Simulation summary

formula	space group	case	method	volume per atom [Å3/atom]	experiment
FeCo2In2Ga2	Fmmm	-	SevenNet-l3i5 (machine-learned potential)	15.5	-
Bi3AsSe3Te3	R3m	-	r2SCAN+rVV10	30.2	-
ordered InAs0.4Sb0.6	Imm2	-3% biaxial strain parallel to (001)	HISS	30.6	-
InCo2Sc	Cmmm	-	r2SCAN meta-GGA	14.6	-
Ni9CoMn2	P-3m1	-	GGA-PBEsol	10.7	-
ordered In0.5Al0.5Sb	R3m	uniaxially strained by -0.8% along [11-20]	PET-OMAD-S (machine-learned potential)	31.6	-
wurtzite-derived MoZn3N4	-	-	r2SCAN+SOC	12.1	volume 12.33 Å³/atom (295 K, diffraction)
AlZnPO	Pca21	-	r2SCAN meta-GGA	15.5	-
AlGaCaS4	P4/nbm	-	HSE06 hybrid DFT	22.1	-
CdSnSiO5	C2/c	-1.6% uniaxial strain along [001]	MACE-MPA-0+D3(BJ) (machine-learned potential)	12.2	-
In3RhSc3Si2	P-62m	-	GGA-PBEsol	18.9	-
WBaAs3	C2/m	-	r2SCAN meta-GGA	29.0	-